{"compound": "beta-cristobalite SiO2", "space_group": "No. 122", "system": "ε_biax = +2.4% in the (100) plane", "method": "hybrid DFT (HSE06)", "computed smallest direct gap [eV]": 7.293, "energy relative to the unstrained cell [meV/atom]": 5.045, "mean in-plane stress, positive in tension [GPa]": 2.547, "expt.": "unstrained SiO2 (P42/mnm): optical gap 8.75 eV (single crystal, 290 K, optical absorption threshold)"}
{"compound": "ordered Mg0.6Hg0.4Te", "space_group": "No. 119", "method": "hybrid DFT (HSE06)", "computed smallest direct gap [eV]": 1.404, "hole mass (harmonic mean over directions) [m_e]": 0.332}
{"compound": "HfSi2O6", "space_group": "No. 21", "system": "cell parameters taken from GeSi2O6", "method": "PBE0@PBE", "computed smallest direct gap [eV]": 7.367}
{"compound": "C3H6N8O", "space_group": "P21/c", "system": "at 4 GPa", "method": "r2SCANh", "computed smallest direct gap [eV]": 3.842}